## monoclinic SnCs₃Te₃ [C2/c]
HSEsol results
magnetic moment: 0.00 μ_B/atom

## (001)-oriented triclinic TiF₄ surface [P1]
r²SCAN+U+rVV10 results
γ_surf: 0.23 J/m²

## Ba4Cu3O6(O2) [R3m]
r²SCAN+U results
largest local moment: 0.52 μB
net magnetization: 0.00 T
lowest energy among non-FM spin configurations, referenced to FM: -137 meV per magnetic atom

## (20-21)-oriented hexagonal GaMgLa surface [P-62m]
r2SCAN results
γ_surf: 1.05 J/m²

## orthorhombic GaBiSe₃ [Ama2]
HSE06 results
calculated E_g^dir: 1.99 eV

## rhombohedral Sc₄CsB₆O₂ [R-3m]
r²SCAN+rVV10 results
ΔE_f: -1.47 eV/atom

## FeB-type ZrSi
r²SCAN with the RPA's correction results
RPA-corrected average energy of a set of vacancies: 2.58 eV

## rhombohedral Hf₂Sc₂CuN₅ [R-3m]
r2SCAN results
magnetic moment: 0.00 μ_B/atom

## monoclinic Zn₃Ir₄Nb [C2/m]
PBEsol results
ΔE_f: -0.34 eV/atom

## (211)-oriented cubic Al₃Ca surface [Pm-3m]
r2SCAN results
γ_surf: 0.67 J/m²

## RbSnBr3 [Pnma]
HSE06+D3 results
calculated band-gap energy: 1.56 eV

## tetragonal Sn₈MoMg₇Sb₁₆ [P-4]
r²SCAN+rVV10 results
shear modulus G: 17 GPa
Young's modulus E: 45 GPa

## (101)-oriented tetragonal Ag₂BaGeS₄ surface [I-42m]
r²SCAN+rVV10 results
γ_surf: 0.62 J/m²

## triclinic Sn₅GaCd₅Ag₁₂GdTe₁₂Se₁₂ [P1]
r²SCAN+rVV10 results
remark: the magnetic order is undecided
largest local moment: 6.97 μB
net magnetization: 0.06 T
lowest energy among non-FM spin configurations, referenced to FM: 0.0 meV per magnetic atom

## monoclinic InAgSi₂O₆ [C2/c]
r2SCAN results
magnetic moment: 0.00 μ_B/atom

## ilmenite-type ZnSiO3 [R-3]
r2SCAN results
position of the hole polaron level relative to the valence band edge: 1.60 eV
E_ST (hole): 0.56 eV

## orthorhombic AlGa₂N₃ [Imm2]
HSE06 results
atomic volume: 11.0 Å3/atom

## orthorhombic GeS₂ [Fdd2]
HSE06 results
atomic volume: 28.9 Å3/atom
expt.: volume 24.82 Å³/atom (diffraction)

## Ta4C3 [Pm-3m], (100) surface, slab: large
r2SCAN results
fluorine adsorption energy calculated with the r²SCAN functional: -2.01 eV

## triclinic Nb₂AgF₁₂ [P-1]
r²SCAN+rVV10 results
magnetic moment: 0.00 μ_B/atom

## monoclinic HfAu₂CaO₄ [P2/m]
r2SCAN results
atomic volume: 15.3 Å3/atom

## orthorhombic Mo₃N [Amm2]
r2SCAN results
D_calc: 9.68 g/cm^3
energy above the convex hull of competing phases: 81 meV atom⁻¹
cohesion energy: 5.61 eV/atom
total density of states (TDOS) at E_F: 0.69 per eV per atom

## monoclinic Ta₄Bi₅AgO₁₈ [Cm]
HSE06 results
ΔE_f: -2.02 eV/atom

## monoclinic Ta₃BiO₉ [P2₁/m], Cuᵢ
the study of a defect (r²SCAN, against HSE06's band edges) results
defect formation energy (DFE) with E_F at the center of the band gap, under defect-favoring growth conditions: 0.27 eV
formation energy of interstitial Cu at mid-gap, referenced to elemental Cu: 0.27 eV

## monoclinic Sn₆GaCd₆Ag₁₄GdTe₁₄Se₁₄ [C2]
HSE06 results
calculated band-gap energy: 0.67 eV

## cubic Ba₄NaB₃N₆ [Im-3m]
HSE06 results
calculated E_g^dir: 3.71 eV

## Zn2Ta3O5N3 [Cmc21], (010) surface
PBEsol results
ionisation energy: 6.13 eV

## Ba2BiScO6 [Fm-3m]
the study of doping limits (r²SCAN, against HSE06's band edges) results
E_F − E_V at the p-type doping limit: 1.03 eV
upper limit of the Fermi level under n-type doping, measured down from the CBM: 0.82 eV

## tetragonal Al₈Nb₃Ti [P4/mmm]
r2SCAN results
atomic volume: 16.0 Å3/atom

## CsTcO2F4 [Cm]
r²SCAN+rVV10 results
D_calc: 4.06 g/cm^3
cohesion energy: 4.37 eV/atom

## monoclinic Hf₃AlLaSr₅Ge₂O₁₈ [Cm]
r2SCAN results
ε_inf: 4.07
frequency of the softest optical mode at the Brillouin-zone center: 43 1/cm
top of the phonon spectrum at Γ with the LO–TO correction applied: 825 1/cm

## cubic Rh₄Cu₃CaO₁₂ [Im-3]
r2SCAN results
largest local moment: 0.16 μB
net magnetization: 0.06 T
unsigned degree of spin polarisation at E_F: 98 %
lowest energy among non-FM spin configurations, referenced to FM: 5 meV per magnetic atom